Q: What does hybrid DFT (HSE06) give for KTlCl4 (I41/a) (+4.5% biaxial strain in the (100) plane)?
A: The length of lattice vector c is 16.41 angstrom, the crystallographic density D_x is 3.151 g/cm³, the nearest-neighbor distance averaged over all atoms is 2.584 angstrom, the shortest Cl nearest-neighbour distance is 2.445 angstrom, the maximum first-shell bond length around chlorine is 2.449 angstrom and the strain component in the direction normal to (100) is -3.954 %.
Experimentally, unstrained KTlCl4 (I41/a) has a = 6.892, c = 15.327 Å (diffraction).

Q: What does PET-OMAD-S (machine-learned potential) give for NaSbS2 (C2/m) (-1.5% biaxial strain in the (001) plane)?
A: The mean atomic volume is 22.1 Å³ per atom.
Measurements on unstrained NaSbS2 (P-1) find a volume of 23.95 Å³/atom (diffraction).

Task: estimate the r²SCAN+D4 result for Au2Lu (P6/mmm) (+1.2% strain applied along the [0001] axis).
Answer: mean atomic volume 20.5 Å³ per atom

Task: estimate the optB88-vdW result for RuSnSr2O6 (C2/m).
Answer: electronic DOS in a window of about ±0.2 eV centered on the Fermi energy 0.489 states/eV per atom, spin polarisation in the vicinity of the Fermi level -99.46 % and highest spin magnetic moment among all atomic sites 1.329 μB

Task: estimate the DFT (LDA) result for GaSc3N4 (P-6m2).
Answer: mean atomic volume 12.3 Å³ per atom

Q: What does hybrid DFT (HSE06) give for NiCoFe2Pt (P4mm)?
A: The electronic DOS in a window of about ±0.2 eV centered on the Fermi energy is 0.324 states/eV per atom, the spin polarisation in the vicinity of the Fermi level is -29.18 % and the highest spin magnetic moment among all atomic sites is 3.437 μB.

Task: estimate the SevenNet-l3i5 (machine-learned potential) result for LiRbCs4O2Se (P4/mmm).
Answer: B_0 19 GPa

Task: estimate the DFT (LDA) result for InNi4BaO7 (F-43m) (↑↑↓↓ spin order) (remark: doubtful).
Answer: relative energy E_rel (ferromagnetic start = 0) 30.29 meV per Ni atom